crystal; space group; functional; volume [Å³/atom]; lab value
BNaO6Si2; C2; r2SCAN; 11.8; -
Rb2S2; Immm; r²SCAN+rVV10; 36.4; Rb2S2 (R-3m): volume 39.38 Å³/atom (diffraction)
NiPbY; Pnma; r2SCAN; 21.1; -
RhSnTa; P6_3mc; r2SCAN; 18.4; -
YMn3Fe2; P6/mmm; r2SCAN; 16.5; -
CoS; Cccm; r2SCAN; 16.3; CoS (P63/mmc): volume 12.66 Å³/atom (diffraction)
LiLaSn; P63/mmc; r2SCAN; 27.0; -
Ni3SiV2; R-3m; r2SCAN; 11.8; -
F3LiMn; P-1; r2SCAN; 11.3; -
Fe2V4O13; P-1; r²SCAN+U; 18.6; Fe2V4O13 (P21/c): volume 14.63 Å³/atom (153 K, diffraction)
Dy2InPd2; P4/mbm; PBE; 22.2; -
MgNa3NbO5; P1; r2SCAN; 11.7; -
Be2Pt2S5Zn; I-4m2; HSEsol; 16.7; -
galena (PbS); Fm-3m; r2SCAN; 26.6; volume 26.06 Å³/atom (250 K, diffraction)
manganite (HMnO2); -; r²SCAN+U+rVV10; 8.4; volume 8.45 Å³/atom (diffraction)
N2NdTa; P6_3/mmc; PBE; 13.1; -
BiCs3F6; Pm-3n; r2SCAN; 30.0; -
Ba2GaO6Ta; R-3m; r2SCAN; 13.2; -
Ir3NiSr2; P6_3/mmc; r2SCAN; 18.7; -
Zr3N4; I4/mmm; PBE; 13.2; Zr3N4 (I-43d): volume 10.94 Å³/atom (diffraction)
CsNaSe5Sn2; P-1; r²SCAN+rVV10; 30.9; -
Ni2O4Pt; Cmmm; r²SCAN+U; 10.9; -
AsBeK; P2_13; r²SCAN+rVV10; 21.7; -
O; C2/m; r²SCAN+D4; 14.7; -